With HSE06 hybrid DFT, we obtain for Y3Zn2Ga in P-3m1, No. 164 ((0001)-plane biaxial strain: +1.6%) an electronic density of states near the Fermi level (within about 0.2 eV) of 0.606 states/eV per atom, an energy relative to the unstrained structure of 5.774 meV per atom and a mean biaxial stress (tension positive) of 2.345 GPa.
Calculations on GeO2 in C2/m, No. 12 (+1% [001] uniaxial strain, lateral dimensions fixed) with r2SCAN meta-GGA yield an energy relative to the unstrained structure of 0.211 meV per atom and a uniaxial stress (tension positive) of 0.354 GPa.
Calculations on Pt4Co4Ge in I4/mmm, No. 139 with r2SCAN meta-GGA yield a calculated electronic band gap of 0.00 eV.
Calculations on NiAuCu3In in P-6m2 with TM yield a volume per atom of 13.8 Å³/atom.
Calculations on Ti5Te4 in I4/m, No. 87 (external pressure of 1.5 GPa) with PET-OMAD-S (machine-learned potential) yield a volume per atom of 20.3 Å³/atom. In the lab, Ti5Te4 (I4/m) at ambient pressure shows a volume of 21.65 Å³/atom (diffraction).
With MACE-MPA-0 (machine-learned potential), we obtain for ScFe5 in P6/mmm a lowest zone-center optical phonon frequency (negative if imaginary) of 118.5 cm-1.
Calculations on Nb3Ir3Ge2Si in P-62m, No. 189 with PET-OMat-S (machine-learned potential) yield a volume per atom of 15.6 Å³/atom.
With MACE-MPA-0 (machine-learned potential), we obtain for Sc2Ir3In2 in R3m, No. 160 a formation energy of -0.61 eV per atom.
With rVV10, we obtain for LiTlO in P6_3mc, No. 186 a volume per atom of 17.0 Å³/atom.
With r2SCAN+D3(BJ), we obtain for PdNb2S6 in C2/m, No. 12 (uniaxially strained by +1% along [010]) an electronic density of states near the Fermi level (within about 0.2 eV) of 0.120 states/eV per atom, an energy relative to the unstrained structure of 0.978 meV per atom and a uniaxial stress (tension positive) of 1.739 GPa.
Calculations on Na2YScTe4 in P2/m, No. 10 with mBEEF yield a volume per atom of 30.5 Å³/atom.
With DFT (PBEsol), we obtain for NiCo6Ge in P-6m2, No. 187 a volume per atom of 10.7 Å³/atom.